AuAg (P-6m2) / EAM (force field) / volume: 16.8 Å³/atom
CsSnI2Cl (P4/mmm) / DFT-PBEsol / volume: 42.2 Å³/atom
L12 LaPb3 (Pm-3m) / DFT (LDA) / volume: 28.1 Å³/atom [experiment: volume = 29.52 Å³/atom (diffraction)]
CoRu3Si8 (Pm-3m) / DFT-PBEsol / volume: 14.2 Å³/atom
Al2InGaP3As (Cm) / GFN1-xTB (tight binding) / volume: 22.7 Å³/atom
SrCaAsBr (P4/mmm) / DFT-PBEsol / volume: 28.4 Å³/atom
TiNbRu4Al2 (R-3m) / DFT-PBEsol / volume: 14.0 Å³/atom
ordered InP0.6Sb0.4 (Imm2) / DFT-r2SCAN / volume: 29.2 Å³/atom
Al5InN6 (P31m) / DFT-PBEsol / volume: 11.2 Å³/atom
Cu2Al3 (P-3m1) / DFT-PBE / volume: 15.1 Å³/atom
Pb2HfTiO6 (P4/mmm) / DFT-PBEsol / volume: 12.9 Å³/atom
Ti3VO8 (C222) / PET-OMat-S (machine-learned potential) / volume: 11.7 Å³/atom